Computed values

| formula | space group | case | functional | remark | result | measured |
|---|---|---|---|---|---|---|
| TiO$_2$-II | - | (010) facet, 10.9 Å thick film | LDA | - | average nearest-neighbor distance 1.836 angstrom; z$_{max}$ − z$_{min}$ of the slab's atomic positions 9.690 angstrom; shortest interatomic distance 1.790 angstrom | - |
| monoclinic ordered Si$_{2.5}$Ge$_{0.5}$N$_4$ | No. 6 | neutral silicon vacancy defect ($\mathrm{Vac_{Si}}$) (site 2 of 5), vs. pure elements, 28 atoms/cell | SevenNet-0 (machine-learned potential) | - | energy of formation 11.0 eV | - |
| SnPtSe3S | - | sheet | HSE06 | - | electron affinity (EA) 4.5 eV | - |
| wurtzite InSb | - | (11$\bar{2}$0) facet, 4.6 Å thick film | HSE03 | - | ionization energy 5.3 eV | InSb (F-43m): ionisation energy 4.8 eV (sum of gap and electron affinity) |
| monoclinic Al$_5$Co | No. 10 | neutral aluminum vacancy defect ($\mathrm{Vac_{Al}}$) (next to 8 Al and 4 Co), 36-atom simulation cell | r2SCAN | - | density of states within about 0.4 eV of the Fermi energy 0.396 states/eV per atom | - |
| hexagonal NiSe | - | (10$\bar{1}$0) facet, 15.8 Å thick film | r2SCAN+rVV10 | doubtful: it includes the strain energy of another functional's geometry | specific surface energy 0.8 J/m² | - |
| BiSbTe3 | - | sheet | r2SCAN | - | ionization energy 5.4 eV | - |
| chalcopyrite CuGaS2 | I-42d | - | PBE | - | average volume per atom 19 A^3/atom | volume 18.75 Å³/atom (diffraction) |
| ordered W$_{0.5}$Mo$_{0.5}$ | - | film, in (001) orientation,, ~9 Å thick ({110} of the parent cubic lattice), outermost Mo replaced by Ru | PBE | - | calculated bandgap 0.0 eV | - |
| Pb6S5Se | C2/m | (010) surface, 18.9 Å film | PBEsol | - | work function φ 4.2 eV | - |
| tetragonal BiLa$_4$Sb | No. 107 | substitutional silicon impurity at the antimony site ($\mathrm{Si_{Sb}}$), substitution level 1/5 | r2SCAN | - | density of states within about 0.4 eV of the Fermi energy 1.093 states/eV per atom | - |
| trigonal Ge$_3$N$_4$ | No. 159 | neutral nitrogen vacancy defect ($\mathrm{Vac_{N}}$) (site 1 of 4), 28-atom simulation cell | PBE | doubtful | total magnetic moment per cell 0.499 μB; maximum spin magnetic moment on a single atom 0.097 μB | - |
| Cu3Ni | Pm-3m | (111) surface, 6.1 Å film | WC | doubtful: it includes the strain energy of another functional's geometry | specific surface energy 1.8 J/m² | - |
| monoclinic ordered Hf$_{0.5}$Ti$_{0.5}$SSe | No. 6 | freestanding sheet, 2-layer | LDA | doubtful | density of states within about 0.2 eV of the Fermi energy 0.128 states/eV per atom | - |
| orthorhombic WVSi$_4$ | No. 65 | (010) facet, 3.9 Å thick film | PBE | doubtful: it includes the strain energy of another functional's geometry | specific surface energy 2.3 J/m² | - |
| tetragonal Ni$_3$V$_{13}$ | No. 123 | neutral nickel vacancy defect ($\mathrm{Va_{Ni}}$) (site 2 of 3), 32-atom simulation cell | PBE | - | density of states within about 0.4 eV of the Fermi energy 1.222 states/eV per atom | - |
| tetragonal Al$_8$CuCoRu$_2$ | No. 123 | - | PBEsol | - | density of states within about 0.4 eV of the Fermi energy 0.409 states/eV per atom | - |
| monoclinic Zr$_5$HfN$_6$ | No. 12 | (010) facet, 4.8 Å thick film | PBE | - | work function φ 3.1 eV | - |
| NbFeSb | F-43m | (110) surface, 8.3 Å film | r2SCAN | - | average nearest-neighbor distance 2.435 angstrom; z$_{max}$ − z$_{min}$ of the slab's atomic positions 6.681 angstrom; shortest interatomic distance 2.333 angstrom | - |
| orthorhombic K$_2$PO$_3$F | No. 62 | - | HSE06 | - | calculated largest gap near E$_F$ 6.444 eV; calculated HOMO-LUMO gap 6.444 eV | - |
| monoclinic ordered MoS$_{1.5}$Se$_{0.5}$ | No. 6 | freestanding sheet, 2-layer | LDA+SOC | doubtful | electron affinity (EA) 4.2 eV | - |
| B2NP | R3m | (11-20) surface, 5.8 Å film | optB88-vdW | - | calculated bandgap 1.2 eV | - |
| hexagonal InPdLu | No. 189 | substitutional tin impurity at the indium site ($\mathrm{Sn_{In}}$), 16.7% Sn doping | r2SCAN | - | cell length a 7.677 angstrom; unit-cell parameter c 3.661 angstrom; average distance from the impurity site to the 4 nearest atoms 2.770 angstrom; relative change in mean atomic volume -0.252 % | - |
| MgZnSiGeO6 | R3 | - | rigid-ion Morse (force field) | - | Debye temperature Θ$_D$ from the average sound velocity 652.7 K | - |
| MoS$_2$ | - | freestanding sheet | HSE06@PBE | - | calculated bandgap 2.2 eV | - |
| triclinic W$_3$NbS$_2$Se$_6$ | No. 1 | - | PBEsol | doubtful | density of states within about 0.4 eV of the Fermi energy 0.271 states/eV per atom | - |
| cubic Ti | No. 225 | (001) facet, 12.3 Å thick film | PBE | - | average nearest-neighbor distance 2.823 angstrom; z$_{max}$ − z$_{min}$ of the slab's atomic positions 10.07 angstrom; shortest interatomic distance 2.784 angstrom | - |
| monoclinic Pd$_2$NiTi$_5$Si$_8$ | No. 6 | - | PBE | - | average volume per atom 15 A^3/atom | - |
| MnZnPd2 | Pmmm | (110) surface, 4.5 Å film | RPBE | - | work function φ 4.2 eV | - |
| trigonal ordered Ge$_{0.75}$Sn$_{0.25}$ | No. 156 | neutral tin vacancy defect ($\mathrm{Vac_{Sn}}$) (site 2 of 2), 32-atom simulation cell | RPBE | - | density of states within about 0.4 eV of the Fermi energy 0.239 states/eV per atom | - |
| orthorhombic VTa | No. 65 | (100) facet, 9.6 Å thick film | PBE | - | calculated bandgap 0.0 eV | - |
| GeSi3 | R3m | (11-20) surface, 11.6 Å film, hydrogen-capped | r2SCAN | - | ionization energy 4.7 eV | - |